MACE-MPA-0 (machine-learned potential) gives orthorhombic In2Ga3P3Se3 in Pmm2, orthorhombic a volume of 25.0 Å³ per atom.
SevenNet-l3i5 (machine-learned potential) gives orthorhombic Ta-W compound TaW5 in Cmmm, orthorhombic (-1.2% uniaxial strain along [001]) a volume of 16.3 Å³ per atom.
HSE06 hybrid DFT gives cubic Fe-Co-Ga compound FeCo2Ga in Fm-3m, cubic (-1.5% uniaxial strain along [111]) a volume of 11.9 Å³ per atom. Experimentally, unstrained FeCo2Ga (Fm-3m) has a volume of 11.80 Å³/atom (diffraction).
PET-OMat-S (machine-learned potential) gives tetragonal In2AlAsSb2 in I-4m2, tetragonal (+1.5% biaxial strain in the (001) plane) a volume of 32.5 Å³ per atom.
HISS predicts that cubic Cu3SbS4 in P-43m, cubic has a volume of 19.5 Å³ per atom. Experiment gives Cu3SbS4 (I-42m) a volume of 19.49 Å³/atom (diffraction).
r²SCAN+SOC predicts that tetragonal BaNiPF in P4/nmm, tetragonal (+0.8% biaxial strain in the (001) plane) has a volume of 18.9 Å³ per atom.
r2SCAN meta-GGA gives Ba2Ag2O3 in C2/m a volume of 22.7 Å³ per atom.
DFT (PBEsol) predicts that orthorhombic lead oxide Pb3O4 in Pbam, orthorhombic (+4.5% uniaxial strain along [010]) has a volume of 17.1 Å³ per atom. In experiments on unstrained Pb3O4 (P42/mbc), the volume is 18.20 Å³/atom (293 K, diffraction).
WC gives orthorhombic Ga2Al2PAs3 in Fmm2, orthorhombic a volume of 22.3 Å³ per atom.
r2SCAN meta-GGA predicts that trigonal sodium tantalum bismuth oxide Na3Ta2BiO9 in P-3m1, trigonal has a volume of 12.8 Å³ per atom.
r²SCAN+rVV10 predicts that chalcopyrite AgInS2 has a volume of 24.2 Å³ per atom. Experimentally, it has a volume of 24.16 Å³/atom (diffraction).
MACE-MPA-0 (machine-learned potential) predicts that BaCd2Sb2 in Fmmm has a volume of 32.4 Å³ per atom.